First-principles data

trigonal Zn2CdMgO4 (P3m1, No. 156) by DFT-PBEsol -> average electron effective mass 0.16 m₀
PdIn (Pm-3m) by DFT-PBEsol -> mean nearest-neighbor separation 2.813 Å, length of lattice vector a 3.248 Å, average In-site bond length (8 nearest neighbors) 2.813 Å [experimental value: a = 3.246 Å (CsCl type)]
ordered W0.25Mo0.75O3, sheet, +1% equibiaxial in-plane strain by PET-MAD-S 1.6 (machine-learned potential) -> strain energy per atom 1.628 meV/atom, average in-plane stress σ2D (+ tensile, − compressive) 1.504 N/m
Ba2TiZrO6 (P4/mmm), at 3 GPa by HSE03 -> calculated direct gap Eg,dir 3.152 eV
orthorhombic RuTiSi2 (Pmn21, No. 31) by DFT-PBE (remark: doubtful: it includes the strain energy of another functional's geometry) -> formation energy -0.57 eV atom⁻¹
SnSi3O8 (R3m) by DFT-PBEsol -> mh* (harmonic average over directions) 2.175 m₀
orthorhombic ZrGeO4 (zirconium germanate) (Cmmm, No. 65) by DFT-PBE -> polycrystalline transverse sound velocity 4.313 km s⁻¹, Debye temperature ΘD from the average sound velocity 634.4 K
B1 potassium hydride by DFT-PBEsol -> V/N 22.0 Å³/atom [experimental value: volume = 23.15 Å³/atom (diffraction)]
trigonal ordered ZrS1.75Se0.25 (P3m1, No. 156) by DFT-PBEsol (remark: doubtful: the gap is so narrow that the bands may be inverted) -> average electron effective mass 0.54 m₀
orthorhombic Ni2FeMn (Pmmm, No. 47) by DFT-PBEsol -> distance from manganese to the furthest atom in its first coordination sphere 2.495 Å
tetragonal AuCs2SbCl6 (P4/mmm, No. 123), external pressure of 2 GPa by DFT-PBEsol -> V/N 28.3 Å³/atom
rhombohedral ordered In0.75Al0.25As (R3m, No. 160), -0.8% biaxial strain parallel to (0001) by r2SCAN+rVV10 -> calculated band gap Eg 0.55 eV
tetragonal RuCoSi2 (P4mm, No. 99), external pressure of 3 GPa by DFT-PBE -> calculated band gap Eg 0.00 eV
tetragonal ZrHfCN (P4/mmm, No. 123) by DFT-PBE -> electronic density of states near the Fermi level (within about 0.2 eV) 0.234 states/eV per atom, Fermi-surface average of vF 8.589 10⁵ m/s, isotropic shear modulus μ (Hill approximation) 184.2 GPa, modulus of elasticity (Hill average) 442.6 GPa, elastic tensor component C11 483.6 GPa, elastic tensor component C12 144.1 GPa
monoclinic MoPAs (Cm, No. 8) by DFT-PBEsol -> formation energy -0.44 eV atom⁻¹
α-GeTe (R3m) by DFT-PBEsol -> B0 45 GPa [experimental value: bulk modulus = 36.7 GPa (resonant ultrasound spectroscopy at room temperature)]